First-principles data

According to DFT (r2SCAN), cubic trivanadium silicide (at 12 GPa) has a volume of 12.1 Å³/atom. Measurements on V3Si (Pm-3n) at ambient pressure find a volume of 13.30 Å³/atom (diffraction). At the DFT (PBE) level, InGaN2 (P-4m2) (+1% biaxial strain in the (110) plane) shows a volume of 13.9 Å³/atom.